Computed values

Nb5Zn (Cmmm) / PBEsol / lowest optical-branch frequency at the BZ center (negative for an imaginary mode): 99.40 cm⁻¹
CdZnSeTe (R3m), -0.8% equibiaxial strain in (10-10) / PBEsol / E_strained − E_unstrained: 1.111 meV/atom / mean in-plane stress σ∥ (positive = tensile): -0.667 GPa
CaBi2O6 (P-31m) / r2SCAN / elastic stiffness coefficient c13: 54.43 GPa / elastic stiffness coefficient c33: 90.34 GPa / elastic stiffness coefficient c44: 42.80 GPa / ν (Hill average): 0.294 / vL (polycrystal): 4.650 km s⁻¹ / transverse wave speed cT in a polycrystalline solid: 2.513 km s⁻¹
FeAl (Imma), +3% equibiaxial strain in (001) / r²SCAN+rVV10 / density of states within about 0.2 eV of the Fermi energy: 0.524 states/eV per atom / mean Fermi speed: 4.157 10⁵ m/s / spin polarization ratio near the Fermi energy: -51.80 % / highest spin magnetic moment among all atomic sites: 2.498 μ_B / E_strained − E_unstrained: 19.25 meV/atom / mean in-plane stress σ∥ (positive = tensile): 7.675 GPa; vs measured: unstrained FeAl (Pm-3m): ordered moment 0 μB (for Fe)